First-principles data

La$_3$S$_4$ (space group Cmmm) | r²SCAN | volume: 29 Å³ per atom [experimental value: La3S4 (I-43d): volume 23.76 Å³/atom (diffraction)]